Simulation summary

ScGaN2 [P-4m2], +4.5% uniaxial strain along [100], other dimensions held
functional: PET-OMat-S (machine-learned potential)
elastic strain energy: 19.30 meV/atom
uniaxial stress σ (positive in tension): 9.981 GPa

ordered WS1.5Se0.5, free-standing 2D crystal
functional: PBEsol
average nearest-neighbor distance ⟨dNN⟩: 2.417 Å
thickness between the outermost atoms: 3.291 Å
cell length a: 3.175 Å
b: 5.494 Å
⟨d⟩ from the W site to its 6 NNs: 2.430 Å

Co (cobalt metal) [Fd-3m]
functional: SevenNet-l3i5 (machine-learned potential)
ΔE vs. HCP: 155.7 meV/atom

hexagonal iron monogermanide
functional: LDA
cell volume per atom: 13.4 A^3/atom
lab value: FeGe (P213): volume 12.89 Å³/atom (diffraction)

ordered Mg0.25Cd0.75SnO2 [P3m1]
functional: CHGNet 0.3.0 (machine-learned potential)
lowest q = 0 optical phonon frequency ν_opt (minus sign if imaginary): -135.4 cm^-1

SnSi3CGe3 [Pmm2]
functional: PET-OMAD-S (machine-learned potential)
bulk modulus K: 84 GPa

ZnTlAlO4 [R3m]
functional: PBE
Hill-averaged shear modulus GH: 50.17 GPa
VRH Young's modulus: 135.3 GPa
single-crystal elastic constant C11: 207.5 GPa
single-crystal elastic constant C12: 111.9 GPa
single-crystal elastic constant C13: 114.2 GPa

Bi2PbSnO6 [R-3]
functional: PBEsol
calculated min. direct gap: 1.710 eV

MnFe2Ni [P4/mmm], +1% strain applied along the [001] axis
functional: LDA
remark: doubtful
mean ε_trans: -0.326 %

TaWS2Se2 [P-6m2]
functional: r²SCAN+D3(BJ)
cell volume per atom: 19.9 A^3/atom

CuAlNBr [R3m]
functional: rev-vdW-DF2
mass density: 4.516 g/cm^3
average nearest-neighbor distance ⟨dNN⟩: 2.057 Å
cell length a: 3.486 Å
lattice constant c: 19.33 Å
⟨d⟩ from the Cu site to its 3 NNs: 2.013 Å

Zr5CN4 [C2/m]
functional: PBEsol
D(E) averaged from about 0.2 eV below to about 0.2 eV above EF: 0.302 states/eV per atom

Hf3SSe5 [R3], +1% biaxial strain parallel to (0001), zero out-of-plane strain
functional: LDA
me*: 0.50 m0

Ca2AlTaO6 [I4/m]
functional: LDA
cell length a: 5.302 Å
lattice constant c: 7.667 Å
mass density: 5.918 g/cm^3
average nearest-neighbor distance ⟨dNN⟩: 1.991 Å
shortest center-to-vertex distance in the O coordination polyhedron: 1.872 Å
longest center-to-vertex distance in the O coordination polyhedron: 1.965 Å

Ba2CuB6O12 [R-3]
functional: PET-OMat-S (machine-learned potential)
lowest q = 0 optical phonon frequency ν_opt (minus sign if imaginary): -124.8 cm^-1

SiTi [Fm-3m]
functional: PBE
mass density: 3.822 g/cm^3
average nearest-neighbor distance ⟨dNN⟩: 2.546 Å
cell length a: 5.092 Å
⟨d⟩ from the Ti site to its 6 NNs: 2.546 Å
lab value: SiTi (orthorhombic, Pnma): density 4.34 g/cm³ (printed as specific gravity)

Sc2Ge2Te5 [P-3m1]
functional: B3LYP
calculated Eg: 1.56 eV

HfMoS4, sheet
functional: PBE
vacuum work function: 6.15 eV

ordered PbHf0.5Ti0.5O3 [P4mm]
functional: LDA+U
remark: doubtful
me*: 0.81 m0

MnTe (manganese monotelluride) [P63/mmc], under 0.5 GPa
functional: PBE
total magnetic moment per atom: 0.00 μB per atom

Li3PS2Se2 [P-421m], Cmm2-ordered, unlike-pair fraction 29%
functional: PBE
remark: doubtful
orientationally averaged effective hole mass (harmonic average): 1.578 m0

Ge2InSbTe5 [P-3m1], +2.4% isotropic strain within the (0001) plane
functional: rev-vdW-DF2
out-of-plane strain ε⊥ for the (0001) orientation: -2.603 %

LaBi2FeO6 [R3], at 15 GPa
functional: r2SCAN
total magnetic moment per atom: 0.50 μB per atom

Cd8S3Se5 [R3m]
functional: PBEsol
cell volume per atom: 26.9 A^3/atom